## MAX-phase V2CGe, +2.25% shear, axes [1-100] and [11-20]
PBEsol results
electrical resistivity at 300 K: 22.5 μΩ·cm
measured: unstrained V2CGe (P63/mmc): resistivity 21 μΩ cm (295 K)

## RuNi2Cu in P-6m2, -2.25% uniaxial strain along [1-100]
r²SCAN results
electrical resistivity at 300 K: 9.7 μΩ·cm